Calculated properties

At the LDA level, SnCdS$_3$ (space group R32) (+4.5% shear, axes [0001] and [11$\bar{2}$0]) (remark: doubtful: the k-mesh, or the interpolation on it, may be too coarse) shows an average DOS within approximately ±0.2 eV of the Fermi level of 0.023 states/eV per atom.

According to PBE, ZnLi (space group Pm$\bar{3}$m) has an average DOS within approximately ±0.2 eV of the Fermi level of 0.302 states/eV per atom and a mean magnitude of the group velocity on the Fermi surface of 10.80 10⁵ m/s.

At the LAK level, Sr2TiFeO6 (space group Fm-3m) (remark: doubtful) shows an average DOS within approximately ±0.2 eV of the Fermi level of 0.141 states/eV per atom, a spin polarisation near the Fermi level of 98.46 % and a largest atomic spin magnetic moment of 3.599 μ_B.

At the PBEsol level, Ru (space group Fm$\bar{3}$m) shows an average DOS within approximately ±0.2 eV of the Fermi level of 1.050 states/eV per atom, a mean magnitude of the group velocity on the Fermi surface of 6.944 10⁵ m/s, a Hill shear modulus of 204.4 GPa, an E$_{VRH}$ of 511.3 GPa, a C$_{11}$ of 521.0 GPa and a C$_{12}$ of 252.8 GPa. In experiments on Ru (P63/mmc), the shear modulus is 190.9 GPa (single crystal, 295 K) and the Young's modulus is 431.49 GPa (polycrystal, 298 K).

At the PBE level, Al$_2$CuCo (space group P4/mmm) shows an average DOS within approximately ±0.2 eV of the Fermi level of 0.484 states/eV per atom and a mean magnitude of the group velocity on the Fermi surface of 4.358 10⁵ m/s.

At the r2SCAN level, Hf$_3$VN$_4$ (space group R$\bar{3}$m) (pressurized to 1.5 GPa) shows an average DOS within approximately ±0.2 eV of the Fermi level of 0.432 states/eV per atom.

According to LDA, ReTiS$_4$ (space group P$\bar{6}$m2) (pressurized to 6 GPa) has an average DOS within approximately ±0.2 eV of the Fermi level of 0.814 states/eV per atom.

According to rSCAN, SnGeSi (space group P$\bar{3}$m1) (-2.25% [11$\bar{2}$0] uniaxial strain) has an average DOS within approximately ±0.2 eV of the Fermi level of 0.035 states/eV per atom.